At the GGA-PBEsol level, Ba2LiIn7 (P-4m2) shows a volume of 28 Å³/atom. According to LAK, Hf2Mn (I4/mmm) has a volume of 19 Å³/atom. According to r²SCAN, NiGaSi₂O₆ (R3) (ordering with R3 symmetry, 50% of pairs unlike) has a volume of 10 Å³/atom. At the GGA-PBEsol level, Fe₂Pt₃Ni₂ (Cm) shows a volume of 13 Å³/atom. At the SevenNet-l3i5 (machine-learned potential) level, BaHfS₄ (C2/c) shows a volume of 31 Å³/atom. According to r²SCAN, HfCoGa5 (P4/mmm) has a volume of 16 Å³/atom. According to r2SCAN+rVV10, YInRu₂O₇ (Imma) (remark: not the ground state) has a volume of 12 Å³/atom. According to GGA-PBEsol, YPd6Sb (P4/mmm) (-1.2% uniaxial strain along [001]) has a volume of 16 Å³/atom. At the GGA-PBEsol level, MgLi₂SiS₂Se₂ (Pm) (ordering with Pm symmetry, 50% of pairs unlike) shows a volume of 22 Å³/atom. At the r²SCAN level, Y₂MnZrS₆ (R3) (-0.8% biaxial strain parallel to (101̄0)) shows a volume of 23 Å³/atom. At the SevenNet-l3i5+D3(BJ) (machine-learned potential) level, H2InCl5 (P1) shows a volume of 25 Å³/atom. At the HSE level, PdCuSn₄ (P4/mmm) shows a volume of 23 Å³/atom. At the mBEEF level, TiCo₄Pt (F4̄3m) (remark: doubtful) shows a volume of 12 Å³/atom. According to PET-OMat-S+D3(BJ) (machine-learned potential), La₂GeI₂ (R3̄m) has a volume of 36 Å³/atom. Experiment gives La2GeI2 (R-3m) a volume of 37.51 Å³/atom (diffraction). According to PET-OMat-S (machine-learned potential), Sc₄SeTe₂ (R3̄m) has a volume of 25 Å³/atom. According to rev-vdW-DF2, ordered Hf₀.₂₅Zr₀.₇₅S₀.₂₅Te₁.₇₅ (P3m1) (+0.8% biaxial strain parallel to (0001)) has a volume of 29 Å³/atom.